Calculated properties

- WOF$_{4}$ (tungsten(VI) oxytetrafluoride) (space group P$\bar{1}$), anion: F: r2SCAN+D4 hydrolysis energy (forming HF) 0.54 eV per H₂O
- 1T'''-moly disulfide: r2SCAN+D4 ρ 4.79 g/cm^3, energy relative to the most stable decomposition products 190 meV atom⁻¹; vs experiment: MoS2 (molybdenite, P63/mmc): density 5.06 g/cm³
- PdCu$_{4}$Zn$_{2}$Sn (space group R3m): r2SCAN meta-GGA net magnetization 0.00 μ_B/atom
- CaFe2Ge2 (space group I4/mmm): r2SCAN meta-GGA E$_{f}$ -0.29 eV per atom
- Ra2GdWO6 (space group Cmc21): r2SCAN+U net magnetization 0.00 μ_B/atom
- NaIO4 (space group P3121): GGA-PBE average volume per atom 23.5 Å³/atom; vs experiment: NaIO4 (I41/a): volume 14.18 Å³/atom (diffraction)
- LiPO3 (space group Aem2): r2SCAN0 theoretical E$_{g}$^dir 9.16 eV, ρ 2.44 g/cm^3, energy relative to the most stable decomposition products 12 meV atom⁻¹; vs experiment: LiPO3 (phase not stated): density 2.461 g/cm³
- RbRa$_{2}$SbBr$_{2}$ (space group P$\bar{3}$m1): r2SCAN+rVV10 theoretical E$_{g}$ 1.28 eV
- La$_{2}$YZr$_{2}$Si$_{4}$ (space group Pc): r2SCAN meta-GGA bulk modulus K 88 GPa
- ReTiPb<sub>2</sub>O<sub>6</sub> (space group C2/m): r2SCAN+U average volume per atom 12.5 Å³/atom
- MgIn$_{2}$Po$_{4}$ (space group I$\bar{4}$2m): HSE06 hybrid DFT theoretical E$_{g}$ 0.50 eV
- YIrH$_{6}$ (space group R$\bar{3}$m): derived from r2SCAN and from the RPA on formation and cohesion (on PBE's orbitals) formation energy correction (RPA) 0.10 eV per atom